formula	symmetry	functional	computed E$_{gap}$ [eV]	measured
AsHg$_4$I$_5$	Cmce	HSE06	1.83	-
Cl$_9$Cs$_3$Mg$_2$Sr	P$\bar{3}$m1	r2SCAN+rVV10	5.75	-
Sc$_2$Se$_2$Te	Immm	GW (G0W0 from r2SCAN)	1.77	-
CNb$_2$SSe	P3m1	HSE06	0.00	-
Hg$_2$NpO$_6$Pd	C2/m	r²SCAN	1.13	-
CaCu$_3$Ga$_2$O$_{12}$Sb$_2$	Pn$\bar{3}$	HSE06	3.58	-
LaN$_3$Ta	C2/m	r²SCAN	1.16	-
ordered BiSeI$_{0.5}$Br$_{0.5}$	P3m1	HSE06	1.73	-
As$_4$S$_3$Y$_8$	C2/m	r²SCAN	0.00	-
BaGeN$_4$Y$_2$	Cmcm	HSE06	1.86	-
Br$_3$ClH$_2$Np$_2$	P3m1	HSE06	2.96	-
Cl$_8$Li$_2$PbU	P$\bar{1}$	HSE06	3.13	-
C$_7$H$_9$LiO$_9$S	P$\bar{1}$	r2SCAN+rVV10	3.23	-
Cl$_8$Rb$_6$V	Fm$\bar{3}$m	HSE06	3.54	-
CeAg8Se6	R-3	HSE06	1.33	-
1212-type Ba$_2$Cu$_2$O$_7$TlY	-	HSE06	2.47	-
CuGaInO$_4$	R3m	HSE06	1.08	-
CsLuSe$_2$	P6$_3$/mmc	HSE06	2.64	-
CaS$_4$SnSr$_2$	P2/m	HSE06	2.45	-
AlGa$_2$Pd$_4$Sc	R$\bar{3}$m	r²SCAN	0.00	-
GeP	Cmc21	r2SCAN+rVV10	0.96	GeP (C2/m): band gap = 0.9 eV
CdF$_6$SnV	P$\bar{3}$1c	HSE06	2.16	-
Cs3Sr2UTe6	C2/m	HSE06	1.54	-
Co$_2$O$_8$PbV$_2$	I4$_1$cd	HSE06	3.61	-